First-principles data

At the r2SCAN level, Zr2AuAg (space group Pmm2) shows an electronic density of states near the Fermi level (within about 0.2 eV) of 0.934 states/eV per atom, an average Fermi velocity of 3.615 10⁵ m/s, a direction-averaged Drude plasma frequency of 4.946 eV and a (ρλ)_avg over directions of 10.11 10⁻¹⁶ Ω m². At the HSE06 level, AsAuBP (space group Pmm2, #25) shows an electronic density of states near the Fermi level (within about 0.2 eV) of 0.163 states/eV per atom and an average Fermi velocity of 8.580 10⁵ m/s. According to LDA, Zr2CN (space group Pnnm) has an atomic volume of 12.1 A^3/atom. At the r2SCAN level, Ge4SSe4Sn (space group R3m, #160) shows a heat of formation of -0.22 eV atom⁻¹. At the rVV10 level, Te2V (space group P63mc, #186) shows an electronic density of states near the Fermi level (within about 0.2 eV) of 0.917 states/eV per atom, a spin polarisation in the vicinity of the Fermi level of 70.07 % and a largest local spin magnetic moment μ_spin of 1.325 μB. At the HSE12s level, Ge3La4Sn (space group Cm, #8) (-1% biaxial strain parallel to (010)) shows a calculated band gap Eg of 0.00 eV. At the PBEsol level, GeSiSn (space group P3m1, #156) (-1% biaxial strain parallel to (0001)) shows a softest optical mode frequency at q = 0 (negative if unstable) of 42.89 1/cm. According to r2SCAN+D3(BJ), Lu2NbO8P (space group P-42m, #111) (remark: doubtful: the cell and its end members may not have kept one structure) has a ΔE_mix vs. P4/nbm LuPO4 and P4/nbm LuNbO4 of 24.84 meV atom⁻¹. According to BLYP, C6MoNbSi4 (space group P3m1, #156) has a total magnetic moment per atom of 0.00 μB/atom. According to DD-PBE0, InAlO3 (space group R3m) (+1.5% uniaxial strain along [11-20]) has a calculated Eg^dir of 4.780 eV. According to rVV10, S4Se2Ti2Zr (space group P3m1, #156) (+1% biaxial strain parallel to (0001)) has an electronic density of states near the Fermi level (within about 0.2 eV) of 0.209 states/eV per atom, a strain energy Es of 1.749 meV atom⁻¹ and a half-trace of the in-plane stress tensor (compression negative) of 1.301 GPa. At the HSEsol level, NbGa (space group Cmcm) (-1% biaxial strain in the (010) plane) (remark: without LO-TO splitting) shows a maximum zone-center phonon frequency (no LO-TO splitting) of 321 1/cm. According to PBEsol, Hf2N2Se (space group P-3m1) has an atomic volume of 14.7 A^3/atom. At the vdW-DF level, AgLa2Rh2 (space group P2/m, #10) shows an electronic density of states near the Fermi level (within about 0.2 eV) of 0.564 states/eV per atom. According to r2SCAN, Al2N7Sc2Y3 (space group I4/mmm, #139) has an atomic volume of 12.3 A^3/atom. At the SevenNet-0 (machine-learned potential) level, IrO4Pd (space group Cmmm, #65) (+2.25% biaxial strain parallel to (001)) (remark: without LO-TO splitting) shows a maximum zone-center phonon frequency (no LO-TO splitting) of 612 1/cm. At the rMS-RPBEl level, F3InV (space group Pm-3m, #221) shows a total magnetic moment per atom of 0.00 μB/atom. At the LDA level, orthorhombic Ni3Ta shows an electronic density of states near the Fermi level (within about 0.2 eV) of 0.615 states/eV per atom. At the PET-OMat-S (machine-learned potential) level, zinc-blende BeS (space group F-43m) (+2% uniaxial strain along [001]) shows a softest optical mode frequency at q = 0 (negative if unstable) of 548.3 1/cm. At the HSE06 level, InLaSi (space group P63/mmc, #194) shows a softest optical mode frequency at q = 0 (negative if unstable) of -83.14 1/cm. According to PBEsol, HfRh6Ti (space group P4/mmm, #123) (remark: without LO-TO splitting) has a maximum zone-center phonon frequency (no LO-TO splitting) of 229 1/cm. At the LAK level, BeMg3Se4 (space group I-42m) shows an orientationally averaged effective hole mass (harmonic average) of 0.565 m_e. According to HSE06, Pb4SSnTe4 (space group R-3m, #166) (+1% biaxial strain parallel to (10-10)) has an atomic volume of 32.7 A^3/atom. According to HSE03, Al6CuRh (space group Fm-3m, #225) has an atomic volume of 14.7 A^3/atom. According to HISS, CuGa2Pt2 (space group P-3m1, #164) has a calculated band gap Eg of 0.00 eV. According to PBEsol, alpha-cristobalite SiO2 (space group P41212) (-1% biaxial strain in the (110) plane) has a softest optical mode frequency at q = 0 (negative if unstable) of 40.29 1/cm. According to BLYP, NbNi2 (space group I4/mmm, #139) has a heat of formation of -0.27 eV atom⁻¹. According to PBEsol, CGaTaTi (space group P-3m1, #164) (-3% biaxial strain parallel to (0001)) (remark: without LO-TO splitting) has a maximum zone-center phonon frequency (no LO-TO splitting) of 725 1/cm. At the r2SCAN level, HgMgSe4Zn2 (space group P-4m2, #115) (-1.5% biaxial strain parallel to (001)) shows a strain energy Es of 2.166 meV atom⁻¹ and a half-trace of the in-plane stress tensor (compression negative) of -0.932 GPa. According to r2SCAN+D3(BJ), PS (space group C2/c, #15) (P = 1 GPa) has a calculated Eg^dir of 2.085 eV. According to evGW@r2SCAN, alpha-N4Si3 (sheared by +4.5% between the [0001] and [11-20] axes) has a calculated Eg^dir of 6.804 eV. Experimentally, unstrained N4Si3 (P31c) has an optical gap of 5.6 eV (powder, diffuse reflectance edge). At the PBEsol level, BCr (space group Cmcm, #63) (sheared by +2.4% between the [100] and [010] axes) shows an electronic density of states near the Fermi level (within about 0.2 eV) of 0.664 states/eV per atom, an average Fermi velocity of 3.429 10⁵ m/s, a strain energy Es of 3.443 meV atom⁻¹ and a stress in shear of 5.649 GPa.